DFT results

crystal & symmetry & case & functional & remark & result & measured \\
\hline
Ga2BeO4 & I-42d, tetragonal & - & r2SCANh & - & calculated direct band gap 4.57 eV; D_calc 5.05 g/cc; energy relative to competing phases 44 meV/atom & - \\
w-BAs & - & - & HSEsol, of the electrons alone, at long wavelengths & - & n_max − n_min 0.088; optical index n 2.962 & BAs (F-43m): refractive index = 3.04 (at 908 nm, Fabry-Perot interference) \\
GaZnAsS & Pmm2, orthorhombic & carriers: holes & HSE06 & or more & HSE06 hole effective mass along the heaviest direction 50 m_e & - \\
(110) ZnSc3O surface & Pm-3m, cubic & - & PBEsol & - & E_vac − E_F 2.78 eV & - \\
Ni3MgO7 & P-1, triclinic & - & r2SCAN, with independent particles & - & Im(ñ) of the film at 365 nm 2.57; film n at 365 nm 2.63 & - \\
NbBiNa2O6 & P21/c, monoclinic & - & G0W0 from r2SCAN (with r2SCAN's spin-orbit coupling added) & - & calculated min. direct gap (G0W0, incl. SOC) 2.91 eV; calculated ΔE_g (direct minus fundamental, SOC-corrected G0W0) 0.00 eV & - \\
(110) PtZnTeO6 surface & P42nm, tetragonal & - & r2SCAN & - & E_vac − E_F 7.09 eV & - \\
BiNiO3 & Pnma & - & r2SCAN+U & - & energy by which FM order is favored over the best competing order -14 meV per magnetic atom & - \\
SnTiCl6 & R-3, rhombohedral & - & r2SCAN & - & high-frequency dielectric constant ε_∞ (r2SCAN) 6.34 & - \\
HgPd2 & P-3m1, trigonal & - & optB86b-vdW & - & D_calc 13.66 g/cc; energy relative to competing phases 132 meV/atom; DOS(E_F) 0.49 per eV per atom & - \\
VTiC2 & Fd-3m, cubic & - & r2SCAN & - & modulus of elasticity in shear 218 GPa; elastic modulus 524 GPa & - \\
Ti10O13N3 & Cmcm, orthorhombic & - & r2SCAN & - & modulus of elasticity in shear 84 GPa; elastic modulus 220 GPa & - \\
PtPd2Zr & Cmcm, orthorhombic & - & r2SCAN & - & volume per atom 16.2 Å^3/atom & - \\
(110) CsGeSe2 surface & C2/m, monoclinic & - & r2SCAN+rVV10 & - & VBM depth below vacuum 4.36 eV & - \\
Te8S & C2, monoclinic & temperature: 300, bands: hse06, carriers: electrons, doping: 19 & strained cells' levels (r2SCAN, without spin-orbit coupling) & - & conduction-band deformation potential 2.6 eV & - \\
HfTiNb3Tc & P4mm & (110) surface & PBEsol & - & E_vac − E_F 4.50 eV & - \\
Ga4BiSb3 & Pmn21 & - & r2SCAN & - & net magnetic moment μ 0.00 μ_B/atom & - \\
Pt3Cs4S5 & R-3, rhombohedral & - & HSE06 & - & calculated bandgap energy 2.74 eV & - \\
Sn2AgLiSi3As6 & I222, orthorhombic & temperature: 300, bands: hse06, carriers: holes, doping: 19 & strained cells' levels (r2SCAN, without spin-orbit coupling) & - & DP constant for holes 1.3 eV & - \\
CuYSi & P63/mmc, hexagonal & - & Meep, on r2SCAN & - & photomask dense-line image contrast 94.1 %; mask-induced best-focus difference between two pitches 9.0 nm & - \\
MoAl2ScO6 & R-3m, rhombohedral & - & r2SCAN+U & - & modulus of elasticity in shear 99 GPa; elastic modulus 256 GPa & - \\
Ni2SiO4 & Fd-3m, cubic & - & r2SCAN+U & - & D_calc 5.32 g/cc; energy relative to competing phases -7 meV/atom & density = 5.346 g/cm³ (spinel, from X-ray cell) \\
Ag2Ni4MnFePd2(PO4)6 & C2 & - & r2SCAN+U & - & D_calc 5.00 g/cc & - \\
AlSbO4 & Cmmm, orthorhombic & - & HSE06 & - & ΔH_f -2.14 eV atom⁻¹ & - \\
HgBr2 & I4/mmm & - & r2SCAN & - & D_calc 4.58 g/cc; energy relative to competing phases 124 meV/atom; cohesive energy 1.49 eV atom⁻¹ & HgBr2 (Cmc21): cohesive energy = 1.57 eV per atom (heats of formation); HgBr2 (rhombic, Cmc21): density = 6.109 g/cm³ (298 K) \\
Sc4CO3 & Pm-3m, cubic & - & r2SCAN, for the best-conducting or the mean polarisation & - & lowest plasmon energy for the most conductive or the average polarisation 2.20 eV & - \\
HfSF & P213, cubic & - & r2SCAN & - & width of the energy window where the principal components of Re ε differ in sign 0.00 eV; C* 3; L* 44; colour coordinate a* 3; colour coordinate b* 1; planar-surface α_s 69 % & - \\
MgZn7Pd2O10 & Pmm2 & - & r2SCAN & - & D_calc 5.93 g/cc; energy relative to competing phases 42 meV/atom; cohesive energy 3.95 eV atom⁻¹ & - \\
CdGa2SnP4 & I-4 & - & HSE06+D3 & - & net magnetic moment μ 0.00 μ_B/atom & - \\
TiO2-II & - & - & r2SCANh & - & net magnetic moment μ 0.00 μ_B/atom & - \\
Ga5La3O12 & Ia-3d, cubic & - & HSE06 & - & calculated direct band gap 4.77 eV & - \\
Ge4Te3Se & R-3m, rhombohedral & - & r2SCAN+rVV10 & - & largest eigenvalue of κ_lat (r2SCAN, phonon BTE, T = 300 K) 4.58 W/m-K & - \\